[MS2] zinc-blende ZnTe, +0.75% biaxial strain in the (111) plane: volume = 28.1 Å³ per atom; vs experiment: unstrained ZnTe (F-43m): volume 28.22 Å³/atom (diffraction)
[DFT (r2SCAN)] MnFe2 (space group Cmcm), +2.4% biaxial strain in the (100) plane, other dimensions held: minimum optical phonon frequency ω_min at the Γ point (imaginary modes negative) = 154.1 cm⁻¹